Bi2Sb2Se3Te3, neutral Te antisite on the Se site (next to 1 Bi and 2 Sb) in a sheet, supercell size: 20 atoms / GGA-PBE / vertical height h between the lowest and highest atoms: 7.536 Å / average outward displacement of the defect's nearest neighbors: 0.036 Å / largest atomic shift in the host crystal: 0.059 Å
stishovite (SiO2) [No. 136], neutral interstitial C, supercell size: 24 atoms / DFT-LDA / calculated largest eigenvalue gap in the neighborhood of the Fermi level: 2.122 eV / calculated occupied-unoccupied gap: 2.122 eV; vs observed: undoped SiO2 (P42/mnm): optical gap 8.75 eV (single crystal, 290 K, optical absorption threshold)
α-Sr2VO4 (001) [No. 139], slab thickness = 18.8 Å / GGA-PBEsol / net magnetization: 0.11 μ_B/atom
rock-salt SnTe (001), slab thickness = 6.3 Å / rSCAN / calculated direct band gap: 0.661 eV; vs observed: bulk SnTe (NaCl type, Fm-3m): band gap 0.18 eV (300 K)